Q: What does the study of a defect (r²SCAN, against HSE06's band edges) give for Sn at the Bi position in Ca2Bi2O5 (space group P-1, no. 2)?
A: The defect's formation energy in mid-gap, under the growth that favours it is 1.50 eV.

Task: estimate the r2SCAN result for Zr3Ti2Ga3 (space group P63/mcm).
Answer: formation energy -0.6 eV per atom

Q: What does G₀W₀@r²SCAN give for Ga2Sn2O7 (space group P21/c, no. 14)?
A: The calculated band gap by G0W0 is 3.88 eV.

Task: estimate the r²SCAN+U result for Rb2CeMnO4 (space group P2/m).
Answer: formation energy -2.4 eV per atom

Q: What does r2SCAN give for the (021) surface of RbAgS3 (space group C2/c)?
A: The surface energy is 0.2 J/m².

Task: estimate the r2SCAN result for the (01-11) surface of Y2Co15Ga2 (space group R-3m).
Answer: surface energy 2.0 J/m²

Experiment gives SrSb2O6 (P-31m) a band gap of 5.0 eV (powder, optical).
Q: What does G0W0 with the Bethe-Salpeter equation (from r²SCAN) give for rosiaite-type SrSb2O6 (remark: estimated for the indirect exciton, with the direct one at 5.46 eV)?
A: The calculated optical gap by G0W0 and the Bethe-Salpeter equation is 5.20 eV.

Q: What does r2SCAN give for Sr4Ti5Si4O22 (31-3) (space group C2/m, no. 12)?
A: The surface energy is 1.2 J/m².

Q: What does r2SCAN give for YNi2Si2 (space group I4/mmm)?
A: The mean energy of a set of vacancies is 2.06 eV.

Q: What does r2SCAN give for FeP4 (space group C2221, no. 20)?
A: The bulk modulus is 147 GPa.

Task: estimate the revTPSS result for La5RhGa2 (space group Pbam, no. 55).
Answer: calculated band gap 0.0 eV

Q: What does r2SCAN give for Y2Zr2N3 (space group C2/m)?
A: The bulk modulus is 158 GPa.